First-principles data

PBEsol predicts that NbCo$_2$ (Fd-3m) (-0.5% (111) biaxial strain) has a D(E) averaged from about 0.2 eV below to about 0.2 eV above E$_F$ of 1.537 states/eV per atom, an E$_{strained}$ − E$_{unstrained}$ of 1.064 meV atom⁻¹ and an average in-plane stress (tensile positive) of -2.573 GPa. PBEsol predicts that Ca$_3$ZnF$_8$ (Cmmm) (-1.2% (100) biaxial strain) (remark: doubtful) has a harmonic average of the effective mass of holes over crystal directions of 4.018 m₀. As measured, unstrained HfS2 (P-3m1) has a highest zone-centre phonon of 338 cm⁻¹ (Raman at room temperature). optB88-vdW gives hafnium disulphide (HfS$_2$) (P-3m1) (using the HfSe$_2$ cell parameters) (remark: without LO-TO splitting) a highest Γ-point phonon frequency of 298 cm-1. PET-OMat-S (machine-learned potential) gives delafossite LuAgO$_2$ (uniaxial [11-20] strain of +0.5%) a lowest q = 0 optical phonon frequency ν$_{opt}$ (minus sign if imaginary) of 74.83 cm-1. rigid-ion Morse (force field) predicts that Ba$_2$TiSnO$_6$ (Fm-3m) (+1.6% (001) biaxial strain) has a volume of 13.6 Å3/atom. GFN1-xTB (tight binding) predicts that Mo$_2$S$_3$Se (P3m1) (remark: doubtful: it relaxed to a cell whose proportions differ from the given one's by over 8%) has a volume of 18.5 Å3/atom. PBEsol predicts that Hf$_3$ZrCN$_3$ (Pmm2) ((001) in-plane biaxial strain of -3%, no out-of-plane cell relaxation) has an average nearest-neighbor distance of 2.196 angstrom, a minimum distance from Zr to its nearest neighbors of 2.195 angstrom and a longest Zr–neighbour distance in the first coordination sphere of 2.276 angstrom. Measurements on TaO2F (Pm-3m) find an optical gap of 4.1 eV (powder, diffuse reflectance). SCAN predicts that tantalum dioxide fluoride (TaO$_2$F) (P4$_2$/mmc) has a calculated bandgap energy of 2.38 eV. PBEsol gives Mn2SSe (C2/m) a unit-cell edge length a of 6.295 angstrom, a lattice parameter b of 3.655 angstrom, a c of 6.345 angstrom, a calculated density of 5.339 g/cm^3, an average nearest-neighbor distance of 2.539 angstrom and a lattice angle β of the conventional cell of 109.7 °. Measurements on CuBr2 (C2/m) find an ordered moment of 0.39 μB (for Cu, 1.8 K, neutron powder diffraction). rev-vdW-DF2 predicts that cupric bromide (CuBr$_2$) (P-3m1) has a D(E) averaged from about 0.2 eV below to about 0.2 eV above E$_F$ of 1.146 states/eV per atom, a mean magnitude of the group velocity on the Fermi surface of 1.775 10⁵ m/s, a spin polarisation in the vicinity of the Fermi level of -70.50 % and a largest single-site spin moment (m$_{max}$) of 0.414 μ_B. WC gives TaNbAsP (Imm2) (remark: doubtful: the average over energy may be far from the value at the Fermi level itself, and can even change the other way) a D(E) averaged from about 0.2 eV below to about 0.2 eV above E$_F$ of 0.166 states/eV per atom. AM05 predicts that L12 AuCu$_3$ (Pm-3m) (uniaxial [001] strain of +3%) (remark: without LO-TO splitting) has a highest Γ-point phonon frequency of 247 cm-1. LDA gives CuCdZn$_4$O$_6$ (R3) a largest single-site spin moment (m$_{max}$) of 0.534 μ_B. PBE+D3 predicts that Al$_2$PAs (P-4m2) ([001]–[110] shear strain: +4.5%) has an E$_{strained}$ − E$_{unstrained}$ of 7.753 meV atom⁻¹ and a τ of 2.531 GPa. LDA predicts that VCr$_3$Si$_4$ (R3) (+2.4% (0001) biaxial strain) has a volume of 12.2 Å3/atom. HSE06@PBE gives CdSnMgO$_3$ (Pmm2) a calculated E$_g$^dir of 1.541 eV.